First-principles data

Calculations on ilmenite NaNbO₃ with r2SCAN meta-GGA yield a density of 4.25 g/cm³, an energy above competing phases of -49 meV/atom and a cohesive energy of 5.95 eV/atom. Experimentally, NaNbO3 (Pbcm) has a density of 4.57 g/cm³ (theoretical (X-ray) density).
With r2SCAN with the gap of HSE06, with independent particles, we obtain for Si₇Se₁₂S₂ [C2] a film's extinction coefficient k at 193 nm of 1.15 and a film's refractive index n at 193 nm of 2.22.
With the Hubbard-I limit (on PBEsol, with multiplets scaled to measurement), we obtain for Eu2BN2Br [R-3m] a f ion's valence in the Hubbard-I limit of 2.
Calculations on ScAlO₃ [P6₃/mmc] with HSE06 hybrid DFT yield a formation energy of -3.4 eV/atom.
With HSE06 hybrid DFT, we obtain for ScInO₃ [R3̄] a theoretical band gap of 4.9 eV.
Calculations on β-Be(OH)₂ with r2SCAN meta-GGA yield a bulk modulus of 60 GPa.
With r2SCAN+rVV10, we obtain for Sr₂GeAs₄ [I4̄2d] a net magnetic moment of 0.0 μB/atom.
Calculations on Ba3Ir2O9 [R3m] with HSE06 hybrid DFT yield a frequency of the strongest infrared line in HSE06 of 689 cm⁻¹, a strength of the strongest infrared line in HSE06 of 2423 km/mol per formula unit, a strength per volume of all the infrared lines in HSE06 of 41.19 km/mol per Å³, a share of the strongest infrared line in the strength of all, in HSE06 of 28 % and a highest vibration at Γ, without the longitudinal shift, in HSE06 of 809 cm⁻¹.
Calculations on O1-NiO2 [P-3m1] with strained cells' levels (r2SCAN, without spin-orbit coupling) yield a holes' deformation potential of 1.5 eV.
Calculations on Mn₂PdO₆ [Pbcn] with r2SCAN+U yield a volume of 10 Å³/atom.
With r2SCAN+rVV10, we obtain for BaSr₂V₂O₈ [R3̄m] a volume of 14 Å³/atom.
With r2SCAN meta-GGA, we obtain for Pb₄MgS₅ [I4/m] a density of 6.71 g/cm³, an energy above competing phases of 40 meV/atom and a cohesive energy of 3.60 eV/atom.
Calculations on Sc₄AsSe₃ [R3̄m] with r2SCAN meta-GGA yield a formation energy of -1.8 eV/atom.
Calculations on rutile HfO₂ [P4₂/mnm] with r2SCANh yield a net magnetic moment of 0.0 μB/atom.
With r2SCAN meta-GGA, we obtain for BeZrO₃ [R3̄c] a formation energy of -3.3 eV/atom.
Calculations on BeInAlS₄ [I4̄] (bands: hse06, direction: fastest, kelvin: 300, field: 100, length: 50) with ensemble Monte Carlo (on r2SCAN's valleys corrected by HSE06) yield a maximum drift velocity of electrons of 1.55 10⁷ cm/s, a field at which electrons reach 90% of their maximum velocity of 99 kV/cm, a fall of the electrons' velocity between the field of its maximum and twice that field of 18 %, a drift velocity of electrons at 100 kV/cm of 1.40 10⁷ cm/s, a mean energy of electrons at 100 kV/cm of 0.104 eV and a mean velocity of electrons over their first 50 nm at 100 kV/cm of 1.33 10⁷ cm/s.
Calculations on NaW(O₂)F₅ [Fmm2] with r2SCAN+U+rVV10 yield a volume of 16 Å³/atom.
Calculations on Y₃InRh₄O₁₂ [Pm] with r2SCAN with the gap of HSE06, with independent particles yield a film's extinction coefficient k at 193 nm of 1.12 and a film's refractive index n at 193 nm of 2.34.
Calculations on SrNiSi3 [I4mm] with r2SCAN meta-GGA yield a density of 4.50 g/cm³, an energy above competing phases of 15 meV/atom, a cohesive energy of 4.54 eV/atom and a states at Fermi level of 0.31 per eV per atom.
With HSE06 hybrid DFT, we obtain for AgThNSe [P4/nmm] (remark: without LO-TO splitting) a highest zone-center phonon frequency of 554 cm-1.
Calculations on Pr₂Sn₂O₇ [Fd3̄m] with HSE06 hybrid DFT (remark: 4f levels left out) yield a theoretical band gap of 4.5 eV.
Calculations on Cd₂TeO₅ [C2/c] (wavelength: 355, thickness: 2000, diameter: 80, bias: 5, gap: HSE06, bands: semilocal) with HSE06, with r2SCAN's spin-orbit correction yield a theoretical band gap in the photodiode of 2.25 eV.
Calculations on Ag₂Au₂SiSe₄ [C2] (temperature: 900, bands: hse06, carriers: holes, doping: 19) with AMSET without the carriers' screening of phonons (r2SCAN's bands fitted to HSE06's, with spin-orbit coupling) yield a Seebeck coefficient with 10¹⁹ holes per cm³ at 900 K by AMSET of 372 μV/K, a peak power factor with holes at 900 K by AMSET of 6.9 μW/(cm K²), a peak power factor with holes at 900 K by AMSET along the best axis of 13.0 μW/(cm K²), a ratio of the best axis's peak power factor with holes at 900 K by AMSET to the worst axis's at that doping of 6.0 and a peak figure of merit with holes at 900 K for an assumed lattice of 0.49.
With r2SCAN+U, we obtain for K₂₂CaCu₈O₁₆ [C2] a shear modulus of 13 GPa and a Young's modulus of 35 GPa.
With r2SCAN meta-GGA, we obtain for HgTe3 [C2] a volume of 34 Å³/atom.
Calculations on W₃Be₄C₅ [P6̄m2] with r2SCAN meta-GGA yield a theoretical band gap of 0.0 eV.
Calculations on TiTaC2 [P4/mmm] with r2SCAN meta-GGA yield a shear modulus of 229 GPa and a Young's modulus of 550 GPa.
Calculations on the (111) surface of Sr6Mg23In [Fm-3m] with r2SCAN meta-GGA yield a surface energy of 0.7 J/m2.
With r2SCAN meta-GGA, we obtain for CrZrV2O6 [Ibca] a free path beyond which half of the heat is carried at 300 K by the Boltzmann equation in r2SCAN of 64.4 nm, a share of the heat-carrying phonons' scattering that is by four-phonon collisions at 300 K by the Boltzmann equation in r2SCAN of 2.8 % and a ratio of the lattice thermal conductivity to the linear expansion at 300 K in r2SCAN of 0.90 MW/m.
With r2SCAN meta-GGA, we obtain for the (102) surface plane of Ni₄SiB [P4/nbm] (nonmagnetic calculation) a surface energy of 2.2 J/m2.
With r2SCAN meta-GGA, we obtain for Y2GeO5 [Pnma] (temperature: 300) a lattice thermal conductivity in its best direction at 300 K by the Boltzmann equation in r2SCAN of 11.89 W/(m K), a mean lattice thermal conductivity with one isotope of each element at 300 K by the Boltzmann equation in r2SCAN of 8.65 W/(m K), a share of the heat-carrying phonons' scattering that is by four-phonon collisions at 300 K by the Boltzmann equation in r2SCAN of 2.8 %, a free path beyond which half of the heat is carried at 300 K by the Boltzmann equation in r2SCAN of 75.7 nm, a lattice thermal conductivity along a at 300 K by the Boltzmann equation in r2SCAN of 7.08 W/(m K) and a lattice thermal conductivity along b at 300 K by the Boltzmann equation in r2SCAN of 11.89 W/(m K).
Calculations on Hf2TeSe [P-6m2] with r2SCAN+rVV10 yield a shear modulus of 74 GPa and a Young's modulus of 185 GPa.